DFT results

## Mg₅Te₄Se [R3̄m, rhombohedral]
HSE06+D3 results
net moment: 0.00 μB per atom

## Ti₃BaO₇ (100) surface [P2₁/m, monoclinic]
r²SCAN results
surface energy: 0.82 J/m²

## inverse perovskite Ba₃GeO [Pnma, orthorhombic]
r2SCAN+rVV10 results
energy of formation: -1.56 eV per atom

## Sm9Si2As8 [R-3m]
r²SCAN results
volume: 25.2 Å³ per atom

## Zr₂N₂Po [I4/mmm, tetragonal]
r²SCAN results
net moment: 0.00 μB per atom

## Zn₅Sr₇Si₅ [P6̄m2, hexagonal]
r2SCAN+rVV10 results
volume: 27.4 Å³ per atom

## MgNaCs₁₃Ge₁₆ [P2₁/c, monoclinic]
HSE06 results
theoretical band gap: 1.88 eV

## Os₃RhTe₈ (101̄1) surface [R3̄, rhombohedral]
r²SCAN results
surface energy: 0.90 J/m²

## Ta₄CsTe₆ [P1̄, triclinic]
r2SCAN+rVV10 results
shear modulus: 17 GPa
Young's modulus: 42 GPa

## Ta2W2Co2PbSn [Pmm2], (001) surface
RPBE results
adsorption energy of H by RPBE: -0.96 eV

## Ga2SiSe4 [I222]
r2SCAN+rVV10 results
volume: 25.8 Å³ per atom

## Pd₄CsGe₂Si [P4/mmm, tetragonal]
r²SCAN results
theoretical band gap: 0.00 eV

## Mg4Al6S13 [I-43m]
r²SCAN results
density: 1.99 g/cm³
cohesive energy: 4.25 eV/atom

## Be₅Cu₉AgSi₅Te₂₀ [I4̄, tetragonal]
r2SCAN+rVV10 results
shear modulus: 32 GPa

## TiIn₂ZnN₄ [Pmn2₁, orthorhombic]
HSE06 results
theoretical band gap: 2.74 eV

## VCaO₂ [R3̄m, rhombohedral], start: r²SCAN
G₀W₀@r2SCAN results
band gap by G0W0 from r2SCAN: 2.87 eV
least direct gap within one spin by G0W0 from r2SCAN: 2.91 eV
splitting of the conduction edge between the spins by G0W0 from r2SCAN: 0.00 eV
splitting of the valence edge between the spins by G0W0 from r2SCAN: 0.00 eV

## Nd₂Ge₃O₉ [P1̄, triclinic]
HSE06 results
remark: 4f levels left out
theoretical band gap: 5.00 eV

## Ti₂BiNaO₆ [I4mm, tetragonal]
r²SCAN results
holes' least distance to the next band, among the states near their edge: 0.32 eV
hole mass in the lightest direction: 1.06 mₑ
distance from the holes' edge to the other spin's: 0.00 eV
holes' distance to the next band at their edge: 0.41 eV

## Al₂Ti₃C₂ [R3̄m, rhombohedral]
r²SCAN results
volume: 13.4 Å³ per atom

## Sc₁₂CsSi₂Te₁₂ [P2/m, monoclinic]
r2SCAN+rVV10 results
surface energy of the lowest termination of the easiest face: 0.24 J/m²
work function of the lowest termination of the easiest face: 1.09 eV

## GdBa₂O₃F [P4/nmm, tetragonal]
HSE06 results
theoretical band gap: 4.58 eV

## AlY₂Si₂ [P4/mbm, tetragonal]
r²SCAN results
volume: 20.2 Å³ per atom
expt.: AlY2Si2 (Immm): volume = 20.17 Å³/atom (diffraction)

## RuCuSr₂O₆ [P4/mbm, tetragonal]
r²SCAN results
volume: 11.8 Å³ per atom

## Be₄ZnTe₅ (120) surface [I4̄, tetragonal]
r²SCAN results
ionization potential: 5.50 eV

## TaCuO₃ [R3̄c, rhombohedral]
PBEsol results
net moment: 0.00 μB per atom

## WC-type CrC
r²SCAN results
density: 6.49 g/cm³
energy above competing phases: 89 meV/atom
cohesive energy: 5.47 eV/atom
states at Fermi level: 0.30 per eV per atom

## RaB₂O₄ (101̄4) surface [R3̄, rhombohedral]
r2SCAN+rVV10 results
surface energy: 0.62 J/m²

## Zn₃K₃As₂P (112) surface [Cmcm, orthorhombic]
r²SCAN results
surface energy: 0.49 J/m²

## AlIr₂RhMgGe (001) surface [Pnma, orthorhombic]
r²SCAN results
work function: 4.56 eV

## Pa₂C [P3̄m1, trigonal]
r²SCAN results
density: 13.06 g/cm³
energy above competing phases: 179 meV/atom
cohesive energy: 6.99 eV/atom
states at Fermi level: 1.43 per eV per atom

## PtNi₆Ge [Fm3̄m, cubic], double counting: fixed, kelvin: 600
r2SCAN+DMFT at 600 K with a fixed double counting results
magnetic ions' share of the states at the poorer edge of the gap by DMFT, taken as 0 if there is no gap or a wide band sets it: 0.00 %

## Mg₂SeS [P4/mmm, tetragonal]
r2SCAN+rVV10 results
energy of formation: -1.56 eV per atom